* CdHgZnSe₃ in P3m1, (11-20) slab, 6.4 Å slab: GGA-PBE mean nearest-neighbor separation 2.542 Å, z_max − z_min of the slab's atomic positions 4.787 Å, separation of the closest pair of atoms 2.423 Å
* wurtzite AlN in P6₃mc, (11-20) slab, 6.3 Å slab: GGA-PBEsol E_vac − E_CBM 3.1 eV; vs measured: AlN (P63mc): electron affinity 1.9 eV
* LiCoAs in P4/nmm, (001) surface, 12.1 Å film: GGA-PBEsol electronic density of states near the Fermi level (within about 0.2 eV) 0.756 states/eV per atom
* GaInAsSb in P3m1, (11-20) slab, 8.7 Å slab: GGA-PBE E_vac − E_CBM 4.0 eV
* CrMnSb2 in Pnnm: GGA-PBEsol electronic density of states near the Fermi level (within about 0.4 eV) 0.634 states/eV per atom, degree of spin polarisation around EF -9.67 %, largest local spin magnetic moment μ_spin 2.886 μB
* CuAl2-type Zr₂Rh, (101) slab, 10.5 Å slab: WC (remark: doubtful: it includes the strain energy of another functional's geometry) surface energy 2.0 J m⁻²
* galena (PbS) in Fm-3m: GGA-PBE calculated electronic band gap 0.4 eV; vs measured: band gap 0.41 eV (cubic, 298 K)
* SnPtS4 in P2/m: SevenNet-l3i5+D3(BJ) (machine-learned potential) (remark: without LO-TO splitting) highest optical phonon frequency at Γ 316 1/cm
* ZrP2 in Pnma, (010) surface, 7.0 Å film: GGA-PBEsol electronic density of states near the Fermi level (within about 0.2 eV) 0.304 states/eV per atom
* body-centered tetragonal In, substitutional cadmium, sublattice concentration 1/27: DFT-LDA (remark: doubtful: it includes the strain energy of another functional's geometry) substitutional energy 0.1 eV
* zinc-blende GeC in F-43m, P substituting for C, 6.25% P: rSCAN (remark: doubtful) total spin magnetic moment of the cell 0.104 μB, largest local spin magnetic moment μ_spin 0.002 μB
* zinc-blende SnC: optB88-vdW calculated smallest valence-to-conduction band gap at the same k-point 0.600 eV
* AgTePS in Cc: GGA-PBEsol compression modulus 24 GPa
* Na₇LiSe₄ in P-43m: GGA-PBE average ε∞ 3.963, static refractive index n(0) averaged over directions 1.991, extraordinary minus ordinary refractive index 0.000
* ZrMoS₃Te in P3m1, hafnium on the zirconium site, sublattice concentration 1/4: GGA-PBE (remark: doubtful: it includes the strain energy of another functional's geometry) substitutional energy 0.1 eV
* Pb₂BiSb₃O₆S₆ in P1: MACE-MPA-0 (machine-learned potential) (remark: doubtful: it relaxed to a cell whose proportions differ from the given one's by over 8%) mean atomic volume 21 Å³ per atom
* NaBiSeTe in R3m: PW91 (remark: doubtful) directionally averaged hole effective mass (harmonic mean) 0.755 m_e
* Mg2CdZnS4 in I-42m, Sb substituting for Zn, under +1.2% of biaxial strain in the (001) plane, 1 in 4: rSCAN calculated maximum gap around the Fermi energy 1.602 eV, calculated HOMO-LUMO gap 0.000 eV
* Cu2WS2Se2 in P2, sheet, 2 layers: PBE+D3(BJ) cleavage energy Ecl 0.4 J m⁻²
* W₇Mo in Pm-3, lead on the molybdenum site, dopant: Pb, 12.5%: GGA-PBEsol electronic density of states near the Fermi level (within about 0.4 eV) 0.513 states/eV per atom
* Y₂ScInN₄ in I-4m2, silicon on the nitrogen site (next to 1 In, 2 Sc and 3 Y), sublattice concentration 1/16: GGA-PBE (remark: doubtful: the moment doesn't fit the electron count, so bands are partly filled on this k-mesh) calculated HOMO-LUMO gap 0.000 eV
* Si₆CGe₅ in Pmm2, neutral antisite carbon on the silicon sublattice (site 4 of 4), supercell of 48 atoms: GFN1-xTB (tight binding) calculated HOMO-LUMO gap 0.000 eV
* ZnAl₂O₄ spinel: GGA-PBE mean atomic volume 10 Å³ per atom; vs measured: volume 9.44 Å³/atom (diffraction)
* HfPtS₄ in P2/m: GGA-PBEsol (remark: doubtful: the cell's symmetry or starting geometry may have kept it from a lower structure) calculated smallest valence-to-conduction band gap at the same k-point 0.907 eV